Calculated properties

r2SCAN predicts that Li3CuV2O6 (C2/m, #12) has a largest spin moment on one atom of 1.180 μB.
PBE predicts that Zr5Ni3B (P6_3/mcm, #193) has a largest spin moment on one atom of 0.000 μB.
PBE+U predicts that Mn4AlSiO8 (P-1, #2) has a largest spin moment on one atom of 4.630 μB.
PBEsol predicts that Cr2FeCoO6 (R3) (-0.5% biaxial strain in the (11-20) plane) has a largest spin moment on one atom of 3.387 μB, an energy relative to the unstrained cell of 0.415 meV/atom and a mean in-plane stress, positive in tension of -1.403 GPa.
r2SCAN gives MoSnO4 (Cmmm) a largest spin moment on one atom of 1.633 μB.
r2SCAN predicts that MgMnSi2O6 (C2/c) has a largest spin moment on one atom of 4.570 μB.
PBEsol predicts that BeCo3O4 (P3m1, #156) (lattice parameters set to BeMg3O4 values) has a largest spin moment on one atom of 2.505 μB.
LDA predicts that H2PbRu2As2O10 (C2/m, #12) (remark: not the ground state) has a largest spin moment on one atom of 0.676 μB.
PBEsol+U predicts that an atomically thin sheet of CrGaS2Cl2 has a largest spin moment on one atom of 3.207 μB.
r2SCAN gives Ag2MnSiO4 (Pmn2_1, #31) a largest spin moment on one atom of 4.490 μB.
PBE+U gives pyrochlore Lu2V2O7 a largest spin moment on one atom of 1.030 μB. Experimentally, it has an ordered moment of 0.97 μB (powder, for V, 5 K, SQUID saturation moment per V).
optB88-vdW predicts that FeI3O9 (P6_3, #173) (+0.8% [0001] uniaxial strain) (remark: not the ground state; doubtful) has a largest spin moment on one atom of 3.921 μB. In experiments on unstrained FeI3O9 (P63), the ordered moment is 4.08 μB (for Fe, 1.6 K, neutron powder diffraction).
r2SCAN gives Mg2MnTa2O8 (C2/c, #15) a largest spin moment on one atom of 4.540 μB.
r2SCAN predicts that Cs2Li4Fe2O5 (P21/c) has a largest spin moment on one atom of 3.460 μB.
r2SCAN gives orthorhombic CrVO4 (Cmcm) a largest spin moment on one atom of 2.850 μB. In the lab, CrVO4 (Cmcm) shows an ordered moment of 2.1 μB (CrVO4 type, for Cr, neutron diffraction).
r2SCAN gives HfNbTi2O8 (Cmm2) (at 10 GPa) a largest spin moment on one atom of 0.377 μB.
PBEsol predicts that In2MnZrTe4 (I-42m, #121) has a largest spin moment on one atom of 3.977 μB.
r2SCAN gives SnNiSbF7 (Cmcm) a largest spin moment on one atom of 1.720 μB.
PBE gives LuNi4B (P6/mmm, #191) a largest spin moment on one atom of 0.000 μB.
r2SCAN gives Sr4MnWO8 (Cmmm, #65) a largest spin moment on one atom of 4.440 μB.
HSEsol predicts that Na2Mn2AsSb (P4mm, #99) (-2.25% isotropic strain within the (001) plane) has a largest spin moment on one atom of 4.082 μB.
HSE06@PBE predicts that an atomically thin sheet of MoCl3 (remark: not the ground state) has a largest spin moment on one atom of 0.772 μB.
HSE06 predicts that Cr2Te3 (R-3, #148) has a largest spin moment on one atom of 3.152 μB. Experiment gives Cr2Te3 (P-31c) an ordered moment of 2.1 μB (for Cr, neutron diffraction).
PBEsol gives PbFe2SnO6 (R3) (-0.8% uniaxial strain along [0001]) a largest spin moment on one atom of 3.670 μB, an energy relative to the unstrained cell of 0.409 meV/atom and a uniaxial stress, positive in tension of -1.153 GPa.
PBE gives Mo4AlS8 (F-43m) a largest spin moment on one atom of 0.000 μB.
PBE+U gives Ba3SrV4O12 (Pmmm, #47) a largest spin moment on one atom of 1.190 μB.
LDA+U gives tetragonal perovskite PbVO3 a largest spin moment on one atom of 1.005 μB.
LDA gives HfTi2VO8 (P2) (-2% uniaxial strain along [010]) a largest spin moment on one atom of 0.785 μB, an energy relative to the unstrained cell of 2.276 meV/atom and a uniaxial stress, positive in tension of -3.089 GPa.
PBEsol predicts that RbZrFeAs2 (I-4m2) (spins alternating (110) planes) has a largest spin moment on one atom of 2.432 μB and an energy relative to the ferromagnetic start of 111.7 meV per Fe atom.
r2SCAN gives MgHgCrF6 (P42nm) a largest spin moment on one atom of 3.690 μB.
HSE06 predicts that TiV3O8 (Immm) has a largest spin moment on one atom of 0.838 μB.
r2SCAN gives SrMn4O7 (C2/c, #15) a largest spin moment on one atom of 3.890 μB.